First-principles data

Compound  Symmetry  Case  Method  Remark  Result  lab value
cuprite (Cu₂O)  -  at p = 2 GPa  DFT-HSE06  -  calculated direct gap E_g,dir 2.011 eV  Cu2O (Pn-3m) at ambient pressure: band gap 2.0 eV (bulk)
AsSBr  P2₁/m  -  PBEsol+D3(BJ)  -  calculated direct gap E_g,dir 1.280 eV  -
YScIn2N4  P2/m  -  DSH  -  calculated direct gap E_g,dir 3.144 eV  -
Ca₃STe₂  I4/mmm  -  DFT-HSE06  -  calculated direct gap E_g,dir 2.484 eV  -
KCd₂InSe₄  I-42m  -  DSH  -  calculated direct gap E_g,dir 2.002 eV  -
Fe₃GaN  Pm-3m  -  HSEsol  doubtful  calculated direct gap E_g,dir 0.709 eV  -
BaMgAu₂V₂O₈  P-3  -  DFT-PBEsol  -  calculated direct gap E_g,dir 2.195 eV  -
AgBi₃O₆  P2/m  -  DD-RSH-CAM  -  calculated direct gap E_g,dir 2.069 eV  -
BaGeAs₂O₈  C2/m  (001) biaxial strain, ε = -3%  DFT-r2SCAN  -  calculated direct gap E_g,dir 4.000 eV  -
ZrTi₂HfO₈  Cmmm  -  DFT-HSE06  -  calculated direct gap E_g,dir 3.916 eV  -
Ge₂Sb₂Se₅  R3m  -  r2SCANh+SOC  -  calculated direct gap E_g,dir 0.201 eV  -
Cs₅CuO₂Te  P4/mmm  at p = 1 GPa  DFT-HSE06  -  calculated direct gap E_g,dir 1.980 eV  -
Cs3LaY2S6  Cm  on the lattice of Cs3LaSc2S6  DFT-HSE06  -  calculated direct gap E_g,dir 3.512 eV  -
NaNbF₆  Fm-3m  keeping the InNbF₆ lattice  RS-DDH  -  calculated direct gap E_g,dir 12.02 eV  -
2H-WSe₂  P6₃/mmc  shear strain of +1.5% between the [11-20] and [0001] directions  r2SCAN+rVV10  -  calculated direct gap E_g,dir 1.711 eV  unstrained WSe2 (2H, P63/mmc): smallest direct gap 1.73 eV
ordered Sc₀.₅Al₀.₅N  P4/mmm  at p = 2 GPa  DFT (LDA)  -  calculated direct gap E_g,dir 0.591 eV  -
HfSn₃O₈  P-4m2  uniaxial [001] strain of -1.5%  DFT-HSE06  -  calculated direct gap E_g,dir 4.295 eV  -
ordered SrSe₀.₅Te₀.₅  R3m  -  DFT-r2SCAN  -  calculated direct gap E_g,dir 2.878 eV  -
RaSnF₆  R-3  -  LDA (VWN)  -  calculated direct gap E_g,dir 5.175 eV  -
ilmenite-type NaNbO₃  R-3  (0001) biaxial strain, ε = +2%  PBE0  -  calculated direct gap E_g,dir 6.279 eV  unstrained NaNbO3 (Pbcm): smallest direct gap 4.45 eV (295 K, spectroscopic ellipsometry)
ordered MoSe₀.₂₅Te₁.₇₅  Cm  -  HSE12s  -  calculated direct gap E_g,dir 1.182 eV  -
NaLiRaSnSe₄  I-4  uniaxial [001] strain of +1.2%  DFT-r2SCAN  -  calculated direct gap E_g,dir 2.405 eV  -
Mg₂V₂O₇  C2/m  -  EV93  -  calculated direct gap E_g,dir 2.850 eV  -
ordered Cd₀.₂₅Zn₀.₇₅Te  R3m  uniaxial [11-20] strain of +3%  PBE0  -  calculated direct gap E_g,dir 2.455 eV  -
InAl₄P₄As  R3m  ε = +2% along [1-100], all other strain components zero  AM05  -  calculated direct gap E_g,dir 1.888 eV  -
Ga₇PAs₅Sb  R3m  -  DFT-r2SCAN  doubtful: the gap is so narrow that the bands may be crossed or inverted  calculated direct gap E_g,dir 0.099 eV  -
SnHf2SiO8  Cmmm  on the lattice of SnGe2SiO8  GW (G₀W₀@r2SCAN)  -  calculated direct gap E_g,dir 4.660 eV  -
ordered BaSe₀.₅Te₀.₅  P4/mmm  -  DFT-PBEsol  -  calculated direct gap E_g,dir 1.545 eV  -
Na₃AsS₄  Pmn2₁  keeping the Ag₃AsS₄ lattice  r2SCANh+SOC  -  calculated direct gap E_g,dir 2.888 eV  -
GaS  R-3m  -  revPBE0  -  calculated direct gap E_g,dir 3.366 eV  GaS (3-layer polytype, R-3m): band gap 2.55 eV (film, room-temperature photoluminescence)
MgCd₂Zn₂O₅  R3m  -  HISS  -  calculated direct gap E_g,dir 2.619 eV; hole effective mass (harmonic mean over directions) 1.013 m_0; Hill shear modulus 35.53 GPa; Hill-averaged Young's modulus 97.62 GPa; C11 183.8 GPa; C12 93.96 GPa  -
BeCdZn₂S₄  Cm  -  MGGAC  -  calculated direct gap E_g,dir 3.198 eV  -